{"compound": "Hf4MnFe3", "space_group": "P4/mmm", "system": "at 2 GPa", "method": "DFT-PBEsol", "net magnetization [μB per atom]": 0.0}
{"compound": "Sn4VS6Se4", "space_group": "No. 156", "method": "rVV10", "net magnetization [μB per atom]": 0.1}
{"compound": "CrPd2Te4", "space_group": "No. 12", "system": "↑↓↑↓ spin order", "method": "DFT-HSE06", "net magnetization [μB per atom]": 0.0}
{"compound": "Al2PtCo", "space_group": "No. 4", "method": "DFT-HSE06", "net magnetization [μB per atom]": 0.3}
{"compound": "Cr2ThGe2", "space_group": "No. 139", "system": "P = 5 GPa", "method": "DFT-PBEsol", "net magnetization [μB per atom]": 0.0}
{"compound": "VFe3", "space_group": "Pm-3m", "method": "DFT (LDA)", "remark": "doubtful", "net magnetization [μB per atom]": 1.0}
{"compound": "Pd3Ni5", "space_group": "P4/mmm", "method": "DFT-PBEsol", "net magnetization [μB per atom]": 0.6}
{"compound": "Ga2CoMgCa", "space_group": "No. 123", "method": "TASK", "net magnetization [μB per atom]": 0.2}
{"compound": "α-oxygen", "space_group": "No. 12", "system": "-1.5% biaxial strain parallel to (100)", "method": "rVV10", "net magnetization [μB per atom]": 1.0}
{"compound": "GaAu2Mn", "space_group": "No. 225", "method": "DFT-PBEsol", "net magnetization [μB per atom]": 1.0}
{"compound": "Al3Co4Ti", "space_group": "No. 139", "system": "P = 9 GPa", "method": "PBEsol+SOC", "net magnetization [μB per atom]": 0.1}
{"compound": "SnNi4U", "space_group": "No. 216", "method": "DFT-r2SCAN", "net magnetization [μB per atom]": 0.4}
{"compound": "Ni3Cd", "space_group": "I4/mmm", "method": "DFT-r2SCAN", "net magnetization [μB per atom]": 0.3}
{"compound": "TaCrNi2O6", "space_group": "No. 146", "method": "OFR2", "net magnetization [μB per atom]": 0.3}
{"compound": "Mg2PbCuO4", "space_group": "No. 25", "system": "with the lattice vectors of CdPbMg2O4", "method": "DFT-HSE06", "net magnetization [μB per atom]": 0.1}
{"compound": "CrTiN2", "space_group": "Pm", "system": "on the lattice of CrWN2", "method": "DFT-PBEsol", "net magnetization [μB per atom]": 0.0}
{"compound": "Pt3V", "space_group": "No. 221", "observed": "saturation moment per atom 0.025 μB (4.2 K, high-field magnetization to 150 kOe)", "method": "vdW-DF-cx", "remark": "doubtful", "net magnetization [μB per atom]": 0.3}
{"compound": "Co5Ca", "space_group": "No. 191", "method": "DFT-r2SCAN", "net magnetization [μB per atom]": 1.4}
{"compound": "MnPt7", "space_group": "R-3m", "method": "DFT-r2SCAN", "net magnetization [μB per atom]": 0.0}
{"compound": "LiCuCl3", "space_group": "Cmc21", "method": "HSE06+D3(BJ)", "net magnetization [μB per atom]": 0.2}
{"compound": "SnCuU", "space_group": "No. 194", "system": "+2% biaxial strain parallel to (0001)", "method": "DFT-r2SCAN", "net magnetization [μB per atom]": 1.0}
{"compound": "CoSr2O2Cl2", "space_group": "No. 139", "method": "rev-vdW-DF2", "net magnetization [μB per atom]": 0.3}
{"compound": "VLaNO", "space_group": "No. 123", "method": "TPSS", "net magnetization [μB per atom]": 0.0}
{"compound": "Bi3FeRh4La2", "space_group": "No. 115", "method": "HSE03", "remark": "not the ground state", "net magnetization [μB per atom]": 0.3}
{"compound": "Co8W", "space_group": "No. 139", "method": "DFT-r2SCAN", "net magnetization [μB per atom]": 1.4}
{"compound": "FeTaB", "space_group": "No. 63", "system": "P = 8 GPa", "method": "DFT-PBEsol", "net magnetization [μB per atom]": 0.6}
{"compound": "MnCuO2", "space_group": "No. 2", "system": "+2% (001) biaxial strain, out-of-plane dimension fixed", "method": "SCAN", "net magnetization [μB per atom]": 0.0}
{"compound": "Al2InMn", "space_group": "No. 139", "method": "DFT (LDA)", "net magnetization [μB per atom]": 0.4}
{"compound": "C30H16N9", "space_group": "No. 2", "system": "P = 2 GPa", "method": "DFT (LDA)", "net magnetization [μB per atom]": 0.0}
{"compound": "Rh6MnTa", "space_group": "No. 123", "method": "mBEEF", "net magnetization [μB per atom]": 0.5}
{"compound": "Pb2U", "space_group": "No. 65", "method": "WC", "net magnetization [μB per atom]": 0.9}
{"compound": "AlRuMnTi", "space_group": "No. 216", "system": "↑↑↓↓ spin order", "method": "mBEEF", "net magnetization [μB per atom]": 0.0}